Computed values

At the PET-OMat-S (machine-learned potential) level, Ba2ZnHg3Al2Ge2 (space group C2) shows a shear modulus (VRH average) of 20.44 GPa, a Young's modulus E in the Hill approximation of 52.71 GPa, a highest Gamma-point phonon wavenumber of the calculated cell of 205.2 cm^-1, an excess enthalpy over a mechanical mixture of Imm2 BaZn<sub>2</sub>AlGe and Imm2 BaHg<sub>2</sub>AlGe of -17.41 meV per atom, a polycrystalline Poisson's ratio ν (Hill average) of 0.290 and a polycrystalline P-wave velocity of 3.037 km s⁻¹.
According to DFT (LDA), the point defect Cd<sub>Zn</sub> (site 2 of 5) in Ag<sub>3</sub>CuZn<sub>12</sub> (space group P4/mmm) (Cd doping level: 8.33%) has a density of states within about 0.4 eV of the Fermi energy of 0.276 states/eV per atom.
According to GW (G0W0 from r²SCAN), InGa4Sb5 (space group Imm2) has a calculated direct band gap of 0.808 eV.
At the PET-OMat-S (machine-learned potential) level, RuPt<sub>2</sub>Ni<sub>2</sub>Al<sub>5</sub> (space group P4mm) shows a lowest ω<sub>opt</sub>(Γ) (< 0 if imaginary) of 56.35 cm^-1.
At the DFT (r2SCAN) level, the point defect Rh<sub>Ir</sub> in LaIr<sub>2</sub>CoAl<sub>4</sub> (space group R-3m) (1 of 8 replaced) shows an energy of substitution of 0.02 eV.
At the hybrid DFT (HSE06) level, a (0 1 0)-oriented surface of Rb<sub>2</sub>PdO<sub>2</sub> (space group Immm) (6.1 Å thin film) shows a surface energy of 0.45 J/m^2.
According to r²SCAN+D3(BJ), the point defect Au<sub>Sc</sub> in monoclinic wolframite scandium niobate (1 of 4 replaced) (remark: doubtful) has a calculated largest eigenvalue gap in the neighborhood of the Fermi level of 1.476 eV. As measured, undoped ScNbO4 (monoclinic wolframite-type, P2/c) has a band gap of 4.8 eV (powder, UV-vis diffuse reflectance).
At the DFT (r2SCAN) level, a (1 0 0)-oriented surface of HfFeGe (space group P4/nmm) (9.6 Å thin film) (remark: doubtful) shows a workfunction of 4.37 eV.
At the DFT (LDA) level, a (1 0 0)-oriented surface of Ca<sub>6</sub>ZnGa (space group I4/mmm) (7.8 Å thin film) (remark: doubtful: it includes the strain energy of another functional's geometry) shows a surface energy of 0.65 J/m^2.
According to hybrid DFT (HSE06), a (10-10)-oriented surface of CoMoAs<sub>2</sub> (space group P6<sub>3</sub>/mmc) (11.8 Å thin film) has a workfunction of 4.88 eV.
According to r²SCAN-L, the point defect Nb<sub>Hf</sub> in MnHfF<sub>6</sub> (space group Fm-3m) (1 of 4 replaced) has a total magnetic moment per cell of 21 Bohr magnetons and a maximum site-projected spin moment of 4.633 Bohr magnetons.
According to r²SCAN+rVV10, the point defect Vac<sub>Te</sub><sup>×</sup> (next to 3 Co and 2 Nb) in NbCo<sub>2</sub>Te<sub>3</sub> (space group P2<sub>1</sub>/m) (24 atoms/cell) has a density of states within about 0.4 eV of the Fermi energy of 0.491 states/eV per atom, an electron spin polarization in an energy window around E<sub>F</sub> of -40.83 %, a total magnetic moment per cell of 10.38 Bohr magnetons and a maximum site-projected spin moment of 1.780 Bohr magnetons.